AgBF4 (Pnma): theory against experiment

Volume. Calculations give 11.4 Å³/atom with r²SCAN+rVV10, 12.01 Å³/atom with AFQMC on the volume (with the RPA's size correction and r²SCAN+rVV10's curve) and 11.76 Å³/atom with DFT (r2SCAN). In the lab it is 12.09 Å³/atom (diffraction).